Computed values

D022 VNi₃ (+1.5% biaxial strain in the (001) plane) was studied in DFT (PBEsol), where its average volume per atom equals 10.9 Å^3/atom. Experiment gives unstrained VNi3 (I4/mmm) a volume of 11.14 Å³/atom (diffraction).
VZn3Cu2 (P4/mmm) was studied in HSE06 hybrid DFT, where its average volume per atom equals 13.2 Å^3/atom.